Computed values

Crystal  Space group  Case  expt.  Theory  Remark  Atomic volume [Å³/atom]
CsCuI3  C222_1  -  -  GGA-PBEsol  -  36.1
TaIrAl2  I-4m2  -  -  GGA-PBEsol  -  15.1
Tl2Hf2MnF14  C2/m  -  -  PBE+U  -  16.5
spinel zinc indate  -  +1% strain applied along the [110] axis  -  GGA-PBEsol  -  12.8
Li2LuCl5  I4/m  -2.25% strain applied along the [110] axis  -  WC  -  22.3
sodium arsenide (Na3As)  P6_3/mmc  -  volume = 25.17 Å³/atom (diffraction)  DFT-LDA  -  23.2
CdZn7S6Te2  P3m1  -  -  PET-OMAD-S (machine-learned potential)  -  22.0
Ge2Sb2S5  Cm  -  -  GGA-PBEsol  -  22.5
elpasolite Rb2KInF6  -  -  volume = 18.78 Å³/atom (298 K, diffraction)  GGA-PBEsol  -  18.9
zinc metastannate (ZnSnO3)  R3m  -  -  PBE+D3(BJ)  -  12.1
bulk Janus 3R-MoSSe  -  -  -  GFN1-xTB (tight binding)  doubtful: it relaxed to a cell whose proportions differ from the given one's by over 8%  18.6
InLiO  P4/mmm  (001) plane strained biaxially by -2.25%  -  r²SCAN  -  12.7
WRuO4  P-42_1m  -  -  PET-MAD-S 1.6 (machine-learned potential)  -  10.9
PbSiAsSb  R3m  -  -  rev-vdW-DF2  -  33.5
CoNi3Al4  R-3m  (0001) plane strained biaxially by -1.5%  -  EAM (force field)  -  11.2
ordered Hf0.2Zr0.8N  I4/m  (100) plane strained biaxially by +1.2%  -  MACE-MPA-0 (machine-learned potential)  -  12.3